First-principles data

compound  symmetry  case  method  remark  result  observed
tantalum niobium silicide (Ta2NbSi)  No. 62  -  DFT (PBE)  -  energy of formation -0.36 eV/atom  -
scandium iron iridium boride (Sc2FeIr5B2)  No. 127  -  DFT (r2SCAN)  -  largest atomic moment 3.40 μB; magnetisation 0.40 T; size of the spin polarisation at Fermi level 29 %; lead of parallel spins over the best other order 11 meV per magnetic atom  -
potassium calcium chloride (KCaCl3)  No. 148  -  r²SCAN+rVV10  -  density 2.04 g/cm³; energy above competing phases 32 meV/atom; cohesive energy 4.02 eV/atom  KCaCl3 (chlorocalcite, Pnma): density 2.155 g/cm³ (calculated from unit cell, X-ray)
iron nickel silicide (FeNiSi)  No. 62  -  DFT (PBE)  -  volume 11.4 Å³/atom  -
Ba7Mo2Tc4O21  R-3m  -  r²SCAN+U  -  largest atomic moment 1.54 μB; magnetisation 0.00 T; lead of parallel spins over the best other order -339.4 meV per magnetic atom  -
W2Hf2SiH5  No. 129  compare: mixture  PBEsol against the same mixture  -  energy in PBEsol above the mixture of its competing phases 21 meV per atom  -
barium thorium oxide (BaThO3)  No. 167  -  PBEsol, harmonic  -  lowest optical phonon at Γ (negative if imaginary) by PBEsol -48 cm⁻¹; highest phonon at Γ without the LO shift by PBEsol 689 cm⁻¹; lowest phonon among the waves that double the cell (negative if imaginary) by PBEsol -25 cm⁻¹; most imaginary phonon (negative, or 0 if there is none) by PBEsol -48 cm⁻¹; top of the phonon spectrum by PBEsol 689 cm⁻¹  -
Cs2Cd3Se4  Ibam  -  hybrid DFT (HSE06)  -  theoretical least direct gap 2.52 eV; density 5.05 g/cm³  -
thallium barium tantalum oxide (TlBa2TaO6)  No. 148  -  the Wannier-Mott model (on r²SCAN's masses and permittivity)  -  binding energy of the exciton by the Wannier-Mott model 0.192 eV; radius of the exciton by the Wannier-Mott model 7.7 Å  -
LiCo2S2  P-4m2  -  DFT (r2SCAN)  the magnetic order is undecided  largest atomic moment 2.22 μB; magnetisation 0.00 T; size of the spin polarisation at Fermi level 0.0 %; lead of parallel spins over the best other order -3 meV per magnetic atom  -
LaSb2  Cmce  -  r²SCAN+rVV10  -  net moment 0.00 μB/atom  -
nickel titanium fluoride (NiTiF6)  No. 148  -  r²SCAN+rVV10  -  volume 11.9 Å³/atom  -
Th2Se3S  No. 11  -  r²SCAN+rVV10  -  density 8.28 g/cm³; cohesive energy 6.12 eV/atom  -
SrCaC2O6  No. 148  -  an optimally tuned hybrid with spin-orbit coupling  -  theoretical band gap 9.37 eV  -
lithium aluminum titanium oxide (LiAlTiO4)  No. 74  -  hybrid DFT (HSE06)  -  theoretical least direct gap 4.34 eV  -
Gd2LuSi2H4  Cmmm  -  DFT (r2SCAN)  -  largest atomic moment 6.93 μB; magnetisation 0.00 T; size of the spin polarisation at Fermi level 0.0 %; lead of parallel spins over the best other order -12 meV per magnetic atom  -
beryllium zirconium sulfide (Be3ZrS4)  No. 156  -  DFT (r2SCAN)  -  energy of formation -1.25 eV/atom  -
lithium manganese beryllium phosphide (Li2MnBeP2)  No. 129  -  r²SCAN+rVV10  -  largest atomic moment 3.64 μB; magnetisation 0.00 T; lead of parallel spins over the best other order -610 meV per magnetic atom  -
AuS2Br  No. 12  -  r²SCAN+rVV10  -  net moment 0.00 μB/atom  -
yttrium gold germanide (YAuGe)  No. 186  -  DFT (PBE)  -  net moment 0.00 μB/atom  -
K2Mn3S4  C222  -  DFT (PBE)  -  volume 22.7 Å³/atom  -
LuHfO3F  P-1  -  hybrid DFT (HSE06)  -  theoretical band gap 6.21 eV  -
silver iodide (AgI)  No. 216  -  DFT (r2SCAN)  -  density 5.48 g/cm³; energy above competing phases -81 meV/atom; cohesive energy 2.37 eV/atom  density 5.69 g/cm³ (miersite, cubic, 298 K, X-ray cell volume); AgI (phase not stated): cohesive energy 108.3 kcal/mol
Y2H5Cl  No. 156  -  r²SCAN+D4  -  energy of formation -1.07 eV/atom  -
Sc2ZnIn  Fm-3m  -  DFT (r2SCAN)  -  energy of formation -0.46 eV/atom  -
rubidium iron palladium fluoride (RbFePdF6)  No. 47  -  r²SCAN+U  -  density 4.29 g/cm³; energy above competing phases 35 meV/atom  -
iron nickel phosphide (FeNi4P)  No. 31  -  DFT (r2SCAN)  -  energy of formation -0.20 eV/atom  -
Gd-Cu-Au compound GdCuAu  No. 44  -  DFT (r2SCAN)  -  shear modulus 22 GPa; Young's modulus 60 GPa  -
PdBi  P63/mmc  -  DFT (r2SCAN)  -  volume 22.6 Å³/atom  volume 22.04 Å³/atom (diffraction)
potassium copper iron fluoride (KCuFeF6)  No. 9  -  DFT (r2SCAN)  -  spin polarisation of a current along its best direction 0.0 %; largest altermagnetic splitting 0.00 eV; mean altermagnetic splitting 0.000 eV  -
SrLi2SiO4  No. 152  -  DFT (r2SCAN)  -  theoretical band gap 5.37 eV  -
TaCo3  P63/mmc  -  DFT (r2SCAN)  -  energy of formation -0.08 eV/atom  -